When Ac2Ir5B4 (space group Fmmm) is calculated with r2SCAN meta-GGA, the Im ε_inter at ħω = 0.5 eV is 5.9, the Im ε_inter at ħω = 0.75 eV is 16, the Im ε_inter at ħω = 1 eV is 18, the Im ε_inter at ħω = 1.25 eV is 20, the Im ε_inter at ħω = 1.5 eV is 23 and the Im ε_inter at ħω = 2 eV is 21. When Mg1 Pt6 Zr1 (space group P4/mmm) is calculated with r2SCAN meta-GGA, the Zr 4d PDOS at EF (states/eV/Zr atom) is 0.17 and the Pt 5d PDOS at EF (states/eV/Pt atom) is 0.79. We ran r2SCAN+rVV10 on Ba1 Br8 Ca2 Ge1 (space group P2/m) and found that its conduction-band density-of-states effective mass is 2.3 m_e, its conduction-band effective DOS at room temperature is 8.7e+19 cm⁻³, its energy separation to the next conduction band is 0.24 eV, its hole eff. mass is 1.4 m_e, its density-of-states mass md* for holes is 1.6 m_e and its Nv at room temperature is 5e+19 cm⁻³. We ran r2SCAN meta-GGA on Ag6 F12 Sn1 (space group R-3) and found that its ρλ product along the least favorable axis is 250 ×10⁻¹⁶ Ω m² and its charge-current spin polarization Pj is -100 %. When RaMgF4 (space group Cmc21) is calculated with HSE06 hybrid DFT, the computed Eg^dir is 8.84 eV, the computed band gap in the presence of spin-orbit coupling is 8.68 eV and the computed smallest same-k valence-to-conduction gap with SOC is 8.68 eV. We ran r2SCAN meta-GGA on Eu(BH4)2 (space group Pbcn) and found that its nearest-neighbour B–H distance is 1.22 Å and its nearest-neighbour Eu–H distance is 2.46 Å. When Lu1 N2 Sc1 (space group R-3m) is calculated with HSE06 hybrid DFT, the computed Eg^dir is 1.73 eV and the computed band gap in the presence of spin-orbit coupling is 0.80 eV. We ran r2SCAN meta-GGA on Y3ZrCu4 (space group P4/mmm) and found that its Y 4d PDOS at EF (states/eV/Y atom) is 0.66, its Zr 4d PDOS at EF (states/eV/Zr atom) is 1.04 and its Cu 3d PDOS at EF (states/eV/Cu atom) is 0.096. When Ag1 F4 O2 Re1 (space group P-42_1m) is calculated with HSE06 hybrid DFT, the computed Eg^dir is 3.47 eV, the computed band gap in the presence of spin-orbit coupling is 3.20 eV and the computed smallest same-k valence-to-conduction gap with SOC is 3.24 eV. We ran r2SCAN meta-GGA on Bi2 Pd3 Sb2 (space group C2/m) and found that its nearest-neighbour Pd–Sb distance is 2.72 Å and its nearest-neighbour Pd–Bi distance is 2.78 Å. When brownmillerite-type Ca2Al2O5 is calculated with r2SCAN meta-GGA, the aluminum 3p occupation number per atom is 0.7, the aluminum 3p band centre (filled states only, valence band top at zero) is -3.97 eV, the oxygen 2p occupation number per atom is 5.3 and the oxygen 2p band centre (filled states only, valence band top at zero) is -2.59 eV. We ran HSE06 hybrid DFT on Br2 Ni1 (space group R-3m) and found that its largest absolute integrated magnetization in any Ni atomic sphere is 1.64 μB and its largest absolute integrated magnetization in any Br atomic sphere is 0.14 μB. Experiment gives it an ordered moment of 2 μB (for Ni). When Y2TaNi9 (space group P4/mmm) is calculated with r2SCAN meta-GGA, the elastic stiffness constant C11 is 247 GPa, the elastic stiffness constant C12 is 112 GPa, the elastic stiffness constant C13 is 114 GPa, the elastic stiffness constant C33 is 239 GPa, the elastic stiffness constant C44 is 85.0 GPa and the elastic stiffness constant C66 is 93.2 GPa. When Au1 Ni1 Zn1 (space group Cm) is calculated with r2SCAN meta-GGA, the L* (CIELAB colour) is 79, the a* is 2, the b* coordinate in CIELAB colour space is 1 and the C* (CIELAB color) is 2. We ran r2SCAN+rVV10 on Ag2Pb3Br8 (space group C2/m) and found that its convex hull distance ΔE_hull is 44 meV atom⁻¹, its atomization energy per atom is 2.94 eV atom⁻¹, its volumetric mass density is 5.75 g/cm3 and its spin-orbit-corrected formation energy per atom is -0.754 eV atom⁻¹. When Ni1 Rh1 (space group C2) is calculated with r2SCAN meta-GGA, the mean Bader basin volume V_Bader of Ni is 10.6 Å^3 and the mean Bader basin volume V_Bader of Rh is 14.2 Å^3. When Ca2Au3Zn4Ge (space group P-4m2) is calculated with r2SCAN meta-GGA, the nearest-neighbour Au–Zn distance is 2.51 Å, the nearest-neighbour Zn–Ge distance is 2.59 Å and the nearest-neighbour Ca–Zn distance is 3.22 Å. We ran r2SCAN+U on Cs1 F6 Fe1 Pd1 (space group P312) and found that its volume per atom is 19.2 Å³ per atom. When Ta4Cr (space group I4/m) is calculated with r2SCAN meta-GGA, the tantalum 5d occupation number per atom is 4.0, the tantalum 5d band centre (filled states only, Fermi level at zero) is -1.99 eV, the chromium 3d occupation number per atom is 5.3 and the chromium 3d band centre (filled states only, Fermi level at zero) is -1.37 eV. When As6 Ba1 Sr1 (space group Cm) is calculated with r2SCAN+rVV10, the Ba 5d PDOS at EF (states/eV/Ba atom) is 0.033, the Sr 4d PDOS at EF (states/eV/Sr atom) is 0.031, the As 4s PDOS at EF (states/eV/As atom) is 0.006 and the As 4p PDOS at EF (states/eV/As atom) is 0.061. When Au2 Ca3 Ge1 (space group Cmmm) is calculated with r2SCAN meta-GGA, the Im ε_inter at ħω = 3 eV is 5.8 and the Im ε_inter at ħω = 5 eV is 5.0. When B6 Nb2 Ti2 V1 (space group Cmmm) is calculated with r2SCAN meta-GGA, the Nb quadrupolar coupling constant CQ (absolute value) is 27.7 MHz, the max. NQR freq. (Nb) is 4.60 MHz, the electric field gradient (EFG) Vzz at vanadium nuclei is -4.76 ×10²¹ V/m², the electric field gradient asymmetry η at the vanadium nucleus is 0.76, the V quadrupolar coupling constant CQ (absolute value) is 5.98 MHz and the max. NQR freq. (V) is 1.20 MHz. We ran r2SCAN meta-GGA on Ba1 Ga1 Pt1 (space group P2_13) and found that its nearest-neighbour Pt–Ga distance is 2.48 Å and its nearest-neighbour Ba–Pt distance is 3.11 Å. We ran r2SCAN shifted to the HSE06 gap on Al1 Cs1 Cu1 F6 (space group Imma) and found that its long-wavelength refractive index is 1.44, its high-frequency dielectric constant is 2.08, its index of refraction n for 589 nm light is 1.45, its Δn(λ → ∞) is 0.039, its birefringence Δn at 589 nm is 0.043 and its constringence is 92. We ran r2SCAN meta-GGA on Hf4 Sc3 Zr1 (space group Pmm2) and found that its mean Bader effective charge QB of Sc is 1.00 e, its mean Bader effective charge QB of Hf is -0.58 e and its mean Bader effective charge QB of Zr is -0.67 e. When CsPaUO6 (space group Imma) is calculated with HSE06 hybrid DFT, the computed Eg^dir is 3.89 eV, the computed band gap in the presence of spin-orbit coupling is 3.47 eV and the computed smallest same-k valence-to-conduction gap with SOC is 3.47 eV. When Mg2Zn (space group P6222) is calculated with r2SCAN meta-GGA, the Im ε_inter at ħω = 0.5 eV is 204, the Im ε_inter at ħω = 0.75 eV is 111, the Im ε_inter at ħω = 1 eV is 58, the Im ε_inter at ħω = 1.25 eV is 36, the Im ε_inter at ħω = 1.5 eV is 26 and the Im ε_inter at ħω = 2 eV is 14. When Ruddlesden-Popper Ba4Zr3S10 (space group I4/mmm) is calculated with r2SCAN+rVV10, the B/G ratio is 1.93, the longitudinal sound velocity is 5.26 km s⁻¹, the shear sound velocity is 2.92 km s⁻¹, the mean acoustic wave velocity is 3.25 km s⁻¹, the TD is 326 K and the minimum phonon thermal conductivity is 0.70 W/mK. When B2 Cr1 Ta2 (space group P4/mbm) is calculated with r2SCAN meta-GGA, the computed band gap in the presence of spin-orbit coupling is 0.00 eV. When B4 Os4 U1 (space group I4_1/acd) is calculated with r2SCAN meta-GGA, the volume per atom is 11.9 Å³ per atom. We ran r2SCAN meta-GGA on Ga1 In2 Mg1 Sr1 (space group I-4m2) and found that its Mg quadrupolar coupling constant CQ (absolute value) is 6.38 MHz, its max. NQR freq. (Mg) is 1.91 MHz, its electric field gradient (EFG) Vzz at indium nuclei is 4.97 ×10²¹ V/m², its electric field gradient asymmetry η at the indium nucleus is 0.88, its In quadrupolar coupling constant CQ (absolute value) is 92.8 MHz and its max. NQR freq. (In) is 14.4 MHz. When As2 H3 O8 Rb3 (space group P1) is calculated with r2SCAN meta-GGA, the mean Bader basin volume V_Bader of Rb is 26.2 Å^3, the mean Bader basin volume V_Bader of H is 1.3 Å^3, the mean Bader basin volume V_Bader of As is 8.2 Å^3 and the mean Bader basin volume V_Bader of O is 18.2 Å^3.